cadmium zinc iodide (CdZn₂I₆) (space group Pc, #7) by r2SCAN+rVV10 -> magnetic moment 0.00 μB/atom
RbB2PO6 (space group Pna21) by DFT-r2SCAN -> formation energy -2.52 eV/atom
platinum telluride (Pt₂Te) (space group Cmcm, #63) by r2SCAN+D4 -> magnetic moment 0.00 μB/atom
GePS (space group Pnna, #52) by DFT-HSE06 -> theoretical band gap 2.66 eV
Os-Ir-Al compound OsIr₃Al₄ (space group Im3̄m, #229), (321) slab by DFT-PBEsol -> surface energy 2.92 J/m2
Bi₂BeB₂O₇ (space group P4̄2₁m, #113) by r2SCAN+rVV10 -> shear modulus 91 GPa, Young's modulus 232 GPa
rubidium molybdenum nitride (Rb₃MoN₃) (space group C2/m, #12), (221̄) slab by DFT-r2SCAN -> surface energy 0.36 J/m2
ordered CsRb₁.₅K₀.₅TaO₄ (space group R3, #146) by PBE0 -> formation energy -2.26 eV/atom
silicon dicarbide (space group P4₃2₁2, #96), (101) slab by DFT-r2SCAN -> ionization potential 4.94 eV
ScHfIrPtSb₂ (space group R3m, #160) by r2SCAN+rVV10 -> theoretical band gap 0.29 eV
Ca3PbTe4 (space group Pm-3m) by DFT-HSE06 -> theoretical least direct gap 1.62 eV
GaGe₂Si₂As (space group P2₁2₁2₁, #19), (101) slab by DFT-r2SCAN -> ionization potential 5.03 eV
lithium germanide (Li₅Ge₄) (space group Amm2, #38) by DFT-PBEsol -> shear modulus 22 GPa, Young's modulus 57 GPa
LiFe₂AlRh₂O₈ (space group P4₃2₁2, #96) by r2SCAN+U -> formation energy -1.82 eV/atom
CdV2O4 (space group I41/a) by r2SCAN+U -> largest atomic moment 1.54 μB, magnetisation 0.00 T, lead of parallel spins over the best other order -1 meV per magnetic atom [measured: CdV2O4 (I41/amd): ordered moment = 1.19 μB (powder, for V)]
CuAgP4 (space group P-1), temperature: 300 by DFT-r2SCAN -> mean lattice thermal conductivity with one isotope of each element at 300 K by the Boltzmann equation in r2SCAN 1.09 W/(m K), share of the heat-carrying phonons' scattering that is by four-phonon collisions at 300 K by the Boltzmann equation in r2SCAN 21.0 %, free path beyond which half of the heat is carried at 300 K by the Boltzmann equation in r2SCAN 11.3 nm